According to DFT (r2SCAN), Ru (uniaxial [1-100] strain of +1%) has a volume of 13.6 Å³ per atom. In the lab, unstrained Ru (P63/mmc) shows a volume of 13.55 Å³/atom (diffraction).
According to hybrid DFT (HSE06), TiVCr<sub>4</sub> (F-43m, cubic) has a volume of 12.5 Å³ per atom.